Compound; Space group; expt.; Theory; Result
Y2Ni2O7; Fd-3m; -; DFT-HSE06; calculated min. direct gap 1.82 eV
Al2SrS4; Cccm; -; DFT-HSE06; calculated min. direct gap 5.02 eV
Sn5In12Te12; I-43m; -; DFT-HSE06; calculated min. direct gap 1.16 eV
ScZn2CuO4; P-3m1; -; DFT-HSE06; calculated min. direct gap 3.52 eV
Ba3GeTe5; I4/mcm; -; DFT-HSE06; "calculated min. direct gap 0.39 eV; calculated SOC-corrected band gap 0.39 eV"
InNHF; P212121; -; HSE06+D3; "calculated min. direct gap 3.99 eV; calculated SOC-corrected band gap 3.48 eV; density 5.61 g/cm³; E_hull (compound itself excluded from the hull) -13 meV per atom"
Mo12TiZr5O47Se; P1; -; DFT-HSE06; "calculated min. direct gap 2.55 eV; calculated SOC-corrected band gap 2.47 eV"
YGeTe3; P-31c; -; DFT-HSE06; "calculated min. direct gap 1.74 eV; calculated SOC-corrected band gap 1.19 eV"
Tl11CuPa4F32; C2; -; PBE0; "calculated min. direct gap 4.10 eV; density 6.76 g/cm³"
Tl(OH)F2·H2O; Cm; -; DFT-HSE06; calculated min. direct gap 4.42 eV
Ca2SrONF; Pnma; -; DFT-HSE06; "calculated min. direct gap 1.81 eV; calculated SOC-corrected band gap 1.80 eV; E_hull (compound itself excluded from the hull) 83 meV per atom"
HgAgF3; R3c; -; DFT-HSE06; "calculated min. direct gap 1.65 eV; calculated SOC-corrected band gap 1.48 eV"
B3ON2F; P21/c; -; DFT-HSE06; calculated min. direct gap 6.41 eV
CrBO3; Pnma; -; DFT-HSE06; "calculated min. direct gap 4.17 eV; density 4.14 g/cm³; E_hull (compound itself excluded from the hull) 46 meV per atom"
V2O5; Fdd2; V2O5 (Pmmn): smallest direct gap = 2.3 eV (powder, diffuse reflectance); DFT-HSE06; calculated min. direct gap 4.18 eV
CuBa5As3; P63/mcm; -; vdW-DF-cx; calculated min. direct gap 0.42 eV
HgTe2; P3221; -; HSEsol; "calculated min. direct gap 1.44 eV; density 8.05 g/cm³; E_hull (compound itself excluded from the hull) 70 meV per atom"
GaO; Pnnm; -; DFT-HSE06; "calculated min. direct gap 2.61 eV; density 4.57 g/cm³; E_hull (compound itself excluded from the hull) 24 meV per atom"
olivine-type Ca2GeO4; -; -; DFT-HSE06; calculated min. direct gap 5.54 eV
VS; P21/m; VS (phase not stated): density = 4.89 g/cm³ (specific gravity); r2SCANh; "calculated min. direct gap 2.01 eV; density 4.21 g/cm³; E_hull (compound itself excluded from the hull) 94 meV per atom"
Al2Mg2Se5; C2; -; DFT-HSE06; "calculated min. direct gap 3.40 eV; calculated SOC-corrected band gap 3.24 eV"
Nb6Si2O11; C2/m; -; DFT-HSE06; calculated min. direct gap 0.39 eV
RbF; P63/mmc; RbF (NaCl structure, Fm-3m): band gap = 10.3 eV; r2SCAN+rVV10; calculated min. direct gap 6.29 eV
VCu3O4; Pnnm; VCu3O4 (I-42m): optical gap = 1.17 eV (roughly, at an unstated temperature, by diffuse reflectance, on a powder); r2SCAN+U; calculated min. direct gap 0.73 eV